DFT results

Compound & Symmetry & System & Functional & Volume [Å³/atom] & measured \\
\hline
CaZnOS & P63mc & -0.75% uniaxial strain along [11-20] & MACE-MPA-0 (machine-learned potential) & 17.6 & - \\
SiBr3 & R-3 & at 3 GPa & HSE06+D3 & 28.5 & SiBr3 (C2/m) at ambient pressure: volume = 33.76 Å³/atom (173 K, diffraction) \\
Al2CoSi & P63/mmc & - & WC & 13.3 & - \\
HgMg2S4Zn & I-42m & - & MACE-MPA-0 (machine-learned potential) & 23.3 & - \\